Ag2SnAs2 (space group P-3m1) by r²SCAN -> DOS within ~0.4 eV of EF 0.391 states/eV per atom
Ba-Pt-Au compound Ba₃PtAu₈ (space group R3̄m) by r²SCAN -> volume per atom 22.9 A^3/atom
W2Ag2CuAl3 (space group P4mm) by PET-MAD-S 1.6 (machine-learned potential) -> heat of formation 0.26 eV atom⁻¹
MnFeB (manganese iron boride) (space group P4/nbm), 2 + 2 superlattice by r²SCAN (remark: doubtful: it includes the strain energy of another functional's geometry) -> heat of formation -0.15 eV atom⁻¹
2H-SnS₂ (space group P3̄m1) by optB88-vdW -> calculated electronic band gap 1.46 eV [observed: band gap 2.25 eV (2H polytype, hexagonal layered, single crystal, 300 K, FTIR optical absorption)]
Mg-Hf-In compound MgHf₂In (space group P4/mmm) by r²SCAN -> volume per atom 21.2 A^3/atom
CeSnO4 (space group P4/mmm), 1 + 1 superlattice by GGA-PBEsol -> conduction-band effective mass 0.27 m₀
Na₂ZnFeF₆ (sodium zinc iron fluoride) (space group Amm2), 2 + 2 superlattice by GGA-PBEsol -> total magnetic moment per atom 0.40 μB per atom
Co-Ni-Fe-Cu compound CoNiFeCu (space group Pmm2), 1 + 1 superlattice by GGA-PBEsol -> heat of formation 0.07 eV atom⁻¹
Cr-Co-Ga compound CrCoGa (space group I4mm) by MACE-MPA-0 (machine-learned potential) -> volume per atom 11.9 A^3/atom
BeCu₂SiS₄ (space group Amm2) by HSE03 -> calculated electronic band gap 1.02 eV
B2 MoW, 1 + 1 superlattice by optB88-vdW -> DOS within ~0.4 eV of EF 0.543 states/eV per atom, modulus of rigidity (Hill average) 132.7 GPa, Hill Young's modulus EH 344.2 GPa, νH 0.297, vL (polycrystal) 5.613 km/s, transverse sound velocity vt of the polycrystalline aggregate 3.015 km/s
Ag-Ru-Rh-Co compound AgRuRh₂Co₂ (space group Pm), 2 + 2 superlattice by GGA-PBEsol -> Ru–neighbour distance averaged over the 12 closest atoms 2.660 Å, Ag–neighbour distance averaged over the 12 closest atoms 2.729 Å
Cd2SiGeN4 (space group I-4), 3 + 3 superlattice by r²SCAN -> conduction-band effective mass 0.22 m₀
CdHgTe2 (space group P4/mmm), 1 + 1 superlattice by MGGAC -> DOS within ~0.4 eV of EF 0.357 states/eV per atom
La₂CoPdGe₄Si₂ (space group P4mm), 2 + 2 superlattice by HISS+SOC -> DOS within ~0.4 eV of EF 0.250 states/eV per atom
Sr2Cu2AlGaN2 (space group P4mm), 1 + 1 superlattice by GGA-PBEsol -> DOS within ~0.4 eV of EF 0.305 states/eV per atom
AgCuAuI₄ (silver copper gold iodide) (space group I4̄) by MACE-MPA-0 (machine-learned potential) -> C44 6.80 GPa, νH 0.319, vL (polycrystal) 1.762 km/s, transverse sound velocity vt of the polycrystalline aggregate 0.909 km/s, Debye temperature (elastic) 91.86 K
KO (potassium oxide) (space group Cmce) by r²SCAN -> calculated electronic band gap 2.96 eV
Co2NiPtCu6 (space group Pm) by HSE -> calculated electronic band gap 0.00 eV
Sr₄CaCdN₂Bi₂ (space group P4/mmm), 1 + 1 superlattice by GGA-PBEsol -> calculated electronic band gap 0.00 eV
NbMoS4 (space group R-3m), 1 + 1 superlattice by rev-vdW-DF2 -> heat of formation -0.96 eV atom⁻¹
Mo-Ni-Cu compound MoNi₃Cu₄ (space group P4̄m2) by r²SCAN+rVV10 -> DOS within ~0.4 eV of EF 0.806 states/eV per atom, degree of spin polarisation around EF 14.92 %, largest on-site spin moment 0.736 Bohr magnetons
Ta-Nb-Au-Ag compound TaNbAu₈Ag₂ (space group P4/mmm), 1 + 1 superlattice by AM05 -> DOS within ~0.4 eV of EF 0.477 states/eV per atom
LaScZr₂P₄ (lanthanum scandium zirconium phosphide) (space group P2₁/m), 2 + 2 superlattice by HSE -> calculated electronic band gap 0.00 eV
tetragonal scheelite BiVO4 (space group I41/a) by HSE06+BSE -> binding energy of the lowest Q = 0 exciton 0.300 eV, excitation energy of the lowest-lying bright excitonic state 3.040 eV, optical absorption threshold at 10 per micron 2.871 eV, 589 nm reflectivity 21.70 %, index of refraction at 589 nm 2.744 [observed: BiVO4 (phase not stated): refractive index 2.45 (at 670 nm, mean index)]
A15 V₃Si (space group Pm3̄n) by DFT-LDA -> calculated electronic band gap 0.00 eV [observed: band gap 0 eV (a metal, no gap)]
CoAgPtNiAl₄ (space group Pmm2), 2 + 2 superlattice by GGA-PBEsol -> density ρ 8.269 g/cc, average nearest-neighbor distance ⟨dNN⟩ 2.525 Å, lattice constant a 2.839 Å, b lattice parameter 6.444 Å, c lattice constant 11.61 Å, Pt–neighbour distance averaged over the 14 closest atoms 2.812 Å
Nb-Mo-Al compound NbMo₂Al (space group P4/mmm) by HSE -> heat of formation -0.07 eV atom⁻¹
PdRu (space group P-6m2), 1 + 1 superlattice by GGA-PBEsol -> volume per atom 13.9 A^3/atom
Ti-Nb-Fe-Pt compound TiNbFe₃Pt₃ (space group Pmm2), 1 + 1 superlattice by GGA-PBEsol -> DOS within ~0.4 eV of EF 0.775 states/eV per atom, degree of spin polarisation around EF -51.46 %, largest on-site spin moment 2.367 Bohr magnetons
HfIrNiSi₃ (hafnium iridium nickel silicide) (space group R3m) by PET-OMat-S (machine-learned potential) -> heat of formation -0.61 eV atom⁻¹